Computed values

Cd3B2Pb3C2 (P-6m2, #187) by PBE => density of states within about 0.2 eV of the Fermi energy 0.414 states/eV per atom
cubic CaRuO3 (Pm-3m, #221) by PBE => formation energy per atom -1.67 eV atom⁻¹
Mn3SnC (Pm-3m, #221) by PBEsol => magnetic moment per atom 0.60 μ_B/atom [expt.: saturation moment per atom = 0.42 μB (perovskite, ferromagnetic, per Mn atom)]
LaOF (P4/nmm, #129) by GW (G₀W₀@PBE) => calculated min. direct gap 3.623 eV
4H-Au (P63/mmc), +1.5% uniaxial strain along [0001] by RPBE => average volume per atom 18.8 Å³ per atom [expt.: unstrained Au (Fm-3m): volume = 16.88 Å³/atom (293 K, diffraction)]
HfTa2C3 (P-3m1, #164), -1.5% axial strain in the [1-100] direction by LDA => density of states within about 0.2 eV of the Fermi energy 0.279 states/eV per atom
NbTeSe, two-dimensional structure by MACE-MPA-0 (machine-learned potential) (remark: without LO-TO splitting) => top zone-centre optical mode 269 cm-1
LaScAl2O6 (I-42m), at 1.5 GPa by PBE => average volume per atom 10.3 Å³ per atom